Calculated properties

Q: What does r2SCAN+rVV10 give for orthorhombic rhenium dioxide(0 0 1) surface?
A: The specific surface energy is 2.43 J m-2.

Task: estimate the r2SCAN meta-GGA result for Hg2La(20-21) surface (P6_3/mmc).
Answer: specific surface energy 0.79 J m-2

Task: estimate the r2SCAN+rVV10 result for CoMo3P4 (P-6m2).
Answer: D_calc 7.16 g/cc, energy above the convex hull of competing phases 49 meV per atom, cohesive energy of the solid 5.28 eV per atom and DOS(E_F) 0.30 per eV per atom

Task: estimate the r2SCAN meta-GGA result for Fe4Rh (I4/m).
Answer: D_calc 8.75 g/cc, energy above the convex hull of competing phases 7 meV per atom, cohesive energy of the solid 4.95 eV per atom and DOS(E_F) 0.44 per eV per atom

Q: What does DFT (PBEsol) give for Cu3Ni9Ge10Si2 (Pm)?
A: The bulk modulus B is 138 GPa.

Q: What does r2SCAN+D4 give for Zn4GeSb4 (P-43m)?
A: The average volume per atom is 26.2 Å³ per atom.

Q: What does r2SCAN meta-GGA give for ZnPd7Mn13 (C2)?
A: The shear modulus of elasticity is 58 GPa and the Young's modulus E is 150 GPa.

Task: estimate the r2SCAN meta-GGA result for CuNi4Co3(1 0 2) surface (P4/mmm).
Answer: specific surface energy 2.39 J m-2

In experiments on RhTe2 (Pa-3), the volume is 22.27 Å³/atom (diffraction).
Q: What does r2SCAN+rVV10 give for RhTe2 (Pnma) (no spin)?
A: The average volume per atom is 24.2 Å³ per atom.

Q: What does HSE06 hybrid DFT give for MnLiF4 (P2_1/c)?
A: The average volume per atom is 11.1 Å³ per atom.

Task: estimate the r2SCAN+U result for Tc2Ti3O10 (I4_1md).
Answer: ΔE_f -2.68 eV per atom

Task: estimate the HSE06+D3 result for Ag3CuTeS (P1).
Answer: average volume per atom 19.8 Å³ per atom

Q: What does r2SCAN meta-GGA give for Ti3BC (P2_1/m) (spin-restricted)?
A: The average volume per atom is 12.3 Å³ per atom.

Q: What does r2SCAN+rVV10 give for GaAu3ZnSe4 (Cm)?
A: The ΔE_f is -0.35 eV per atom.

Q: What does r2SCAN+rVV10 give for Hf2S5 (P2_1/m)?
A: The ΔE_f is -1.57 eV per atom.

Task: estimate the UppASD on a fit to orders in HSE06 result for platinum difluoride (P2_1/c).
Answer: AFM transition temperature T_N (as used in spin dynamics) 451 K, maximum magnon frequency ν_max (T = 300 K) 22.4 THz and highest-energy magnon linewidth at 300 K 1.9 THz

Q: What does r2SCAN+rVV10 give for RbCO2N4(1 1 0) surface (C2/c) (remark: may be polar)?
A: The specific surface energy is 0.26 J m-2.

Task: estimate the r2SCAN meta-GGA result for Mn3LiTe4 (Pm-3m).
Answer: average volume per atom 24.2 Å³ per atom

Task: estimate the r2SCAN meta-GGA result for IrNi11 (P-3m1).
Answer: shear modulus of elasticity 113 GPa and Young's modulus E 290 GPa

Q: What does r2SCAN meta-GGA give for MoH2F8 (P1)?
A: The net spin moment is 0.00 μ_B/atom.

Task: estimate the r2SCAN meta-GGA result for CaFeGe (P4/nmm).
Answer: D_calc 4.65 g/cc, cohesive energy of the solid 3.95 eV per atom and DOS(E_F) 0.017 per eV per atom

Q: What does r2SCAN meta-GGA give for NbYO3 (Pma2)?
A: The D_calc is 6.00 g/cc, the energy above the convex hull of competing phases is -27 meV per atom and the cohesive energy of the solid is 7.13 eV per atom.

Q: What does r2SCAN meta-GGA give for bismuth vanadate (P6_222)?
A: The net spin moment is 0.00 μ_B/atom.

Task: estimate the r2SCAN meta-GGA result for Nb3Ba3HO8 (C2/m).
Answer: shear modulus of elasticity 78 GPa and Young's modulus E 200 GPa

Q: What does r2SCAN+rVV10 give for LiMgCdAlTe4 (I-4)?
A: The bulk modulus B is 36 GPa.

Q: What does r2SCAN meta-GGA give for NbYF6 (P6_3/mmc)?
A: The D_calc is 3.14 g/cc, the energy above the convex hull of competing phases is 159 meV per atom and the cohesive energy of the solid is 5.62 eV per atom.

Q: What does r2SCAN+U+rVV10 give for CoSnO4 (P2/m)?
A: The average volume per atom is 11.0 Å³ per atom.

Task: estimate the HSE06 hybrid DFT result for Zn2CdTe3 (Cmc2_1).
Answer: calculated E_g 1.93 eV

Q: What does HSEsol give for ordered MgSn0.5Ge0.5P2 (I-4)?
A: The calculated E_g is 2.11 eV.

Q: What does r2SCAN meta-GGA give for La2Ge2AsN5 (P212121) (no spin)?
A: The average volume per atom is 15.4 Å³ per atom.

Task: estimate the r2SCAN+rVV10 result for Bi2Ca3O(1 5 0) surface (Cmcm).
Answer: E_vac − E_F 3.80 eV

Q: What does r2SCAN+U give for HfCo2ZnO6 (Pna2_1)?
A: The net spin moment is 0.00 μ_B/atom.